Compound & Symmetry & Case & Theory & Result & observed \\
\hline
CaZr2Pt2 & I4/mmm & - & DFT (r2SCAN) & density of states at the Fermi level with spin-orbit coupling 0.45 per eV per atom; cohesive energy E$_c$ including the spin-orbit interaction 5.63 eV atom⁻¹ & - \\
WAs2 & C2/m & - & DFT (r2SCAN) & shear elastic modulus 95.3 GPa; modulus of elasticity 238 GPa; lateral contraction ratio ν 0.25; crystal density 10.9 g/cm³; bulk modulus 158 GPa; universal elastic anisotropy (A$_U$) 0.43 & - \\
Na$_4$PtIn$_3$O$_8$ & C2/m, No. 12 & - & DFT (r2SCAN) & volume 12.3 Å3/atom & - \\
VRhIr$_2$ & Ama2, No. 40 & - & DFT (r2SCAN) & CIE 1976 lightness 86; CIELAB a* 0.00; CIE b* -2; chroma C* 2 & - \\
Mg2NiIrO6 & P21/c & - & r2SCAN+U & elastic stiffness C44 72.8 GPa; elastic stiffness C55 79.5 GPa; elastic stiffness C66 77.0 GPa; elastic stiffness C15 2.2 GPa; elastic stiffness C25 3.4 GPa; elastic stiffness C35 0.6 GPa & - \\
PdSeS & C2/m & - & DFT (r2SCAN) & real part of the dielectric constant at a wavelength of 633 nm 6.9; Im(ε) at 633 nm 16 & - \\
ScZrZn2Ga2 & P-3m1 & - & DFT (r2SCAN) & volume 17.1 Å3/atom & - \\
Fr$_2$NaCoF$_6$ & C2/m, No. 12 & - & r2SCAN+U & calculated E$_g$ 2.39 eV & - \\
La$_{10}$Sn$_3$Te$_3$ & P$\bar{6}$2m, No. 189 & 119Sn Mössbauer parameters & DFT (r2SCAN) & chemical isomer shift of tin relative to SnO$_2$ or CaSnO$_3$ 1.86 mm/s; ΔE$_Q$(Sn) -0.54 mm/s; Sn-site V$_{zz}$ 6.10 ×10²¹ V/m²; asymmetry parameter of the electric field gradient at Sn 0.70 & - \\
Sc4SnSbN2 & P-6m2 & - & DFT (r2SCAN) & real part of the dielectric constant at a wavelength of 633 nm -2.4; Im(ε) at 633 nm 11 & - \\
Sr2Rh4SnSb3 & P-4m2 & 119Sn Mössbauer spectrum & DFT (r2SCAN) & chemical isomer shift of tin relative to SnO$_2$ or CaSnO$_3$ 1.74 mm/s; ΔE$_Q$(Sn) 1.18 mm/s; Sn-site V$_{zz}$ -14.2 ×10²¹ V/m²; asymmetry parameter of the electric field gradient at Sn 0.00 & - \\
La$_3$Rh$_4$In$_4$ & Immm, No. 71 & - & DFT (r2SCAN) & avg. Bader charge (La) 1.45 e; avg. Bader charge (Rh) -1.23 e; avg. Bader charge (In) 0.14 e & - \\
DyAu2In intermetallic & Fm-3m, #225 & - & DFT (r2SCAN) & interband ε$_2$ at 3 eV 5.8; interband ε$_2$ at 5 eV 6.6 & - \\
Y$_2$CrCoSi$_2$C & Cm, No. 8 & - & DFT (r2SCAN) & formation energy -0.63 eV atom⁻¹ & - \\
CsCu$_2$SbCl$_6$ & R$\bar{3}$, No. 148 & - & r2SCAN+rVV10 & energy separation between the two highest valence bands 0.00 eV & - \\
KAgLa$_2$Br$_8$ & P2/m, No. 10 & - & r2SCAN+rVV10 & number of electrons in occupied 3p states per K atom 6.0; mean energy of the filled potassium 3p states measured from the valence band edge -12.48 eV; number of electrons in occupied 4d states per Ag atom 9.9; mean energy of the filled silver 4d states measured from the valence band edge -1.95 eV; number of electrons in occupied 5d states per La atom 1.6; number of electrons in occupied 4f states per La atom 0.2 & - \\
Li2PuF8 & C2/m & - & r2SCAN shifted to the HSE06 gap & n(0) 1.75; optical permittivity ε$_{opt}$ 3.06; refractive index at 589 nm 1.81; double refraction at long wavelengths 0.060; Δn(589 nm) 0.064; direct absorption onset at α = 1 μm⁻¹ 2.99 eV & - \\
Al$_{10}$Si$_2$O$_{19}$ & Pm, No. 6 & - & DFT (r2SCAN) & shear elastic modulus 69.4 GPa; modulus of elasticity 176 GPa; lateral contraction ratio ν 0.27; crystal density 3.02 g/cm³; bulk modulus 115 GPa; universal elastic anisotropy (A$_U$) 1.1 & Al5SiO9.5 (alloy, mullite, Pbam): density 3.11 g/cm³ (single crystal, 298 K), bulk modulus 171 GPa (single crystal, 298 K, derived from single-crystal elastic constants, Brillouin spectroscopy) \\
Cs$_4$ThO$_4$ & C2/m, No. 12 & - & r2SCAN+rVV10 & volume 24.9 Å3/atom & - \\
Li$_2$AcRhH$_8$ & P$\bar{3}$m1, No. 164 & - & DFT (r2SCAN) & calculated direct gap E$_g$,dir with spin-orbit coupling included 2.67 eV & - \\
EuPdAt$_4$O$_{12}$ & C2, No. 5 & - & DFT (r2SCAN) & N(E$_F$) 0.32 per eV per atom & - \\
ZrCu$_2$P$_2$ & Cmcm, No. 63 & - & DFT (r2SCAN) & volume 14.3 Å3/atom & - \\
hexagonal ReB2 & P63/mmc & - & DFT (r2SCAN) & volume 9.1 Å3/atom & volume 9.08 Å³/atom (diffraction) \\
Tl2Ca(SeO3)2 & C2/m & - & r2SCAN+rVV10 & avg. Bader charge (Tl) 0.76 e; avg. Bader charge (Ca) 1.66 e; avg. Bader charge (Se) 1.98 e; avg. Bader charge (O) -1.19 e & - \\